| Formula | Space group | Case | experiment | Theory | Remark | Calculated band gap [eV] |
|---|---|---|---|---|---|---|
| Sc2AuAl4Ge2 | I4/mmm | lattice fixed to that of Sc2NiAl4Ge2 | - | r2SCAN | - | 0.0 |
| Sr2AgBi | Fm-3m | - | - | HSE06 | doubtful: the gap is so narrow that the bands may be crossed or inverted | 0.1 |
| TiFe2Al | P4/mmm | -2.25% biaxial strain in the (100) plane | - | r2SCAN | - | 0.0 |
| HgI | I4/mmm | -1% biaxial strain in the (001) plane | HgI (I4/mmm): band gap 2.37 eV (at 300 K, by optical absorption, on a single crystal) | GW (G₀W₀@r2SCAN) | - | 2.9 |
| SrZnOTe | P63mc | - | - | evGW0@PBEsol | - | 3.2 |
| Sc3RhGaAl2SnGe | Ima2 | - | - | vdW-DF2 | - | 0.0 |
| In2GaSb3 | C2/c | - | - | HSE12s | - | 0.0 |
| Ta2Co5NiAl4 | I4/mmm | - | - | HSE12s | - | 0.0 |
| CdZn | Pm-3m | - | - | HSE06 | - | 0.0 |
| Zn4S2SeTe | P4/mmm | - | - | HSE06 | - | 0.0 |
| La2NiSb | Pnma | - | - | HSE12 | - | 0.0 |
| KTlCa2Br6 | R3 | - | - | HSE06 | - | 5.1 |
| TiNb4C4 | I4/m | under uniaxial strain of +2% in the [110] direction, other dimensions fixed | - | r2SCAN | - | 0.0 |
| HfTa2W8 | C2/m | +0.75% [001] uniaxial strain | - | HSE06 | - | 0.0 |
| Li2InBS4 | Aem2 | - | - | HSE06 | - | 3.3 |
| HfZrNb2O8 | Cm | - | - | PBEsol | - | 0.0 |
| AlB2P3 | P63mc | - | - | PBEsol | - | 0.0 |
| Ti2Sb2TeSe | Imm2 | at 1.5 GPa | - | r2SCAN | - | 0.0 |
| WOI3 | C2/m | - | - | MS-PBEl | - | 0.0 |
| ZrPd2NiSi4 | Pm | (100) plane strained biaxially by +1.5% | - | MS-B86bl | - | 0.0 |
| ThNF | R-3m | - | band gap 3.0 eV (approximate experimental value) | sX-LDA | - | 2.9 |
| TaCuSi | P63/mmc | on the lattice of HfCuSi | - | LDA (VWN) | - | 0.0 |
| Mo4TaN4 | I4/m | - | - | HSE12s | - | 0.0 |
| NaMnO2 | P-1 | - | - | HSE06 | - | 3.7 |